Within PET-OMAD-S+D3(BJ) (machine-learned potential), α-mercury sulfide is found to have a mean atomic volume of 21.5 Å3/atom. Experiment gives it a volume of 23.55 Å³/atom (diffraction).

hexagonal Zr$_{2}$TiC (zirconium titanium carbide) in P$\bar{6}$m2 was studied in BEEF-vdW, where its mean atomic volume equals 17.2 Å3/atom.

rhombohedral KBiSTe in R3m was studied in vdW-DF3-opt2, where its mean atomic volume equals 31.3 Å3/atom.

MgAuP in P4/nmm was studied in DFT-r2SCAN, where its mean atomic volume equals 17.8 Å3/atom.

Within DFT-PBEsol, trigonal CdZn$_{7}$S$_{5}$Se$_{3}$ in P3m1 is found to have a mean atomic volume of 21.0 Å3/atom.

triclinic LuMoO$_{4}$Br in P$\bar{1}$ (-0.8% uniaxial strain along [001]) was studied in DFT-PBEsol, where its mean atomic volume equals 16.9 Å3/atom.

tetragonal K$_{2}$Li$_{2}$SeTe in P4mm (+1.2% uniaxial strain along [110]) was studied in DFT (LDA), where its mean atomic volume equals 25.1 Å3/atom.

Within PET-OMAD-S (machine-learned potential), InGa3PSb3 in P3m1 is found to have a mean atomic volume of 27.7 Å3/atom.

Within PBEsol0, orthorhombic Sc$_{2}$AlN$_{3}$ (scandium aluminum nitride) in Immm (at 10 GPa) is found to have a mean atomic volume of 9.8 Å3/atom.

Within DFT-PBEsol, tetragonal ordered Hf$_{0.5}$Zr$_{1.5}$Pd in P4mm (at 8 GPa) is found to have a mean atomic volume of 18.3 Å3/atom.

TiMnRhPb in F-43m was studied in SCAN, where its mean atomic volume equals 15.3 Å3/atom.

cubic intermetallic W$_{3}$Fe in Fm$\bar{3}$m was studied in SevenNet-l3i5 (machine-learned potential) (remark: not the ground state), where its mean atomic volume equals 15.3 Å3/atom.

Within PET-OMAD-S (machine-learned potential), tetragonal CaRu$_{2}$BGe$_{2}$ in P4/mmm is found to have a mean atomic volume of 15.5 Å3/atom.

orthorhombic Zr$_{3}$TiPb$_{2}$O$_{4}$ (zirconium titanium lead oxide) in Amm2 was studied in DFT-r2SCAN, where its mean atomic volume equals 16.2 Å3/atom.

Within PET-OMat-S (machine-learned potential), cubic intermetallic Au$_{2}$TiAl in Fm$\bar{3}$m is found to have a mean atomic volume of 16.8 Å3/atom.

Within DFT-r2SCAN, orthorhombic ordered PbGe$_{0.5}$Si$_{3.5}$ in Imm2 is found to have a mean atomic volume of 23.7 Å3/atom.

Within WC, cubic intermetallic CdRhPdZn in F$\bar{4}$3m is found to have a mean atomic volume of 15.0 Å3/atom.

rhombohedral GeCrTe$_{3}$ in R$\bar{3}$ was studied in rVV10, where its mean atomic volume equals 29.0 Å3/atom. Experiment gives it a volume of 27.36 Å³/atom (270 K, diffraction).

Within PET-MAD-S 1.6 (machine-learned potential), monoclinic SrMgAg$_{2}$Si$_{2}$ (strontium magnesium silver silicide) in C2/m is found to have a mean atomic volume of 20.9 Å3/atom.

Within DFT-PBEsol, orthorhombic Pt$_{3}$Pd$_{3}$Ge$_{2}$Si in Amm2 is found to have a mean atomic volume of 14.6 Å3/atom.

Within DFT (LDA), hcp Pb in P63/mmc is found to have a mean atomic volume of 29.6 Å3/atom. Experiment gives it a volume of 29.31 Å³/atom (diffraction).

trigonal intermetallic Cu$_{2}$Al$_{3}$ in P$\bar{3}$m1 was studied in PET-OMat-S (machine-learned potential), where its mean atomic volume equals 14.9 Å3/atom.

rhombohedral thallium arsenic selenide in R3m was studied in PET-MAD-S 1.6 (machine-learned potential), where its mean atomic volume equals 30.5 Å3/atom. Measurements on Tl3AsSe3 (R3m) find a volume of 28.50 Å³/atom (diffraction).

orthorhombic sodium metaborate in Cmc2$_{1}$ (+1.5% uniaxial strain along [010]) was studied in DFT (LDA) (remark: doubtful: it relaxed to a cell whose proportions differ from the given one's by over 8%), where its mean atomic volume equals 11.8 Å3/atom. As measured, unstrained NaBO2 (R-3c) has a volume of 11.08 Å³/atom (diffraction).

tetragonal ordered Ga$_{0.5}$Al$_{0.5}$N in P4/nmm was studied in PET-OMat-S (machine-learned potential), where its mean atomic volume equals 9.1 Å3/atom.

orthorhombic Ba$_{3}$CaBiTe$_{2}$Br in Immm was studied in DFT-HSE06, where its mean atomic volume equals 41.0 Å3/atom.

Mg3ZnS2Te2 in C2 was studied in DFT-PBEsol, where its mean atomic volume equals 26.3 Å3/atom.

tetragonal intermetallic Ti$_{4}$WRu$_{3}$ in P4/mmm was studied in DFT-PBEsol, where its mean atomic volume equals 14.5 Å3/atom.

Within DFT-PBEsol, tetragonal intermetallic HfZrIn in P4/nmm is found to have a mean atomic volume of 22.4 Å3/atom.

Within SevenNet-0+D3(BJ) (machine-learned potential), XeCl2 in I4/mmm (remark: doubtful: it relaxed to a cell whose proportions differ from the given one's by over 8%) is found to have a mean atomic volume of 42.0 Å3/atom.

rhombohedral Ba$_{3}$NiO$_{4}$ (barium nickel oxide) in R$\bar{3}$c (-2.4% uniaxial strain along [11-20]) was studied in DFT-r2SCAN, where its mean atomic volume equals 18.3 Å3/atom.

Within PET-MAD-S 1.6+D3(BJ) (machine-learned potential), monoclinic SrSF$_{6}$ in C2 is found to have a mean atomic volume of 14.4 Å3/atom.